How well do first-principles methods describe BaNbO(IO3)5 (Cc)?

Volume
- expt.: 15.60 Å³/atom (293 K, diffraction)
- calculated, r²SCAN: 15.81 Å³/atom
- calculated, r²SCAN+rVV10: 15.22 Å³/atom

Band gap
- expt.: 3.64 eV
- calculated, r²SCAN: 3.34 eV
- calculated, r²SCAN+rVV10: 3.29 eV
- calculated, HSE06: 4.22 eV